We ran r2SCAN meta-GGA on AlV₂C MAX phase and found that its lattice constant a is 2.885 angstrom and its unit-cell parameter c is 13.116 angstrom. Experiment gives it a = 2.911, c = 13.101 Å (single crystal, single-crystal X-ray diffraction).
We ran SCAN on InCl₃ (space group C2/m, No. 12) and found that its E_f is -1.38 eV/atom. In experiments on it, the formation enthalpy is -537 kJ/mol, or -1.39 eV/atom (298 K).
We ran B3LYP on karrooite (MgTi2O5) (space group Cmcm) and found that its calculated minimum direct band gap is 4.79 eV. Experiment gives it a band gap of 3.6 eV (298 K).
We ran r2SCANh on AlCaSiN₃ (space group Cc, No. 9) and found that its lattice constant a is 9.833 angstrom, its lattice constant b is 5.638 angstrom, its unit-cell parameter c is 5.031 angstrom and its beta is 90.12 °.
When ZrSeS (space group P3m1) is calculated with vdW-DF2, the cell volume per atom is 26.7 A^3/atom.
When zinc blende CuCl is calculated with RPBE, the highest zone-center phonon frequency with LO-TO splitting is 156 cm⁻¹ and the LO(Γ) frequency is 156 cm⁻¹. In the lab, CuCl (F-43m) shows a zone-centre LO phonon of 210 cm⁻¹ (zincblende).
When GaTb₄SbS₉ (space group Aea2, No. 41) is calculated with optB88-vdW (remark: 4f levels left out), the calculated band gap Eg is 2.16 eV. Experimentally, it has a band gap of 2.44 eV (orthorhombic).
We ran vdW-DF-cx on Zr₅Ge₃ (space group P6₃/mcm, No. 193) and found that its cell volume per atom is 19.4 A^3/atom.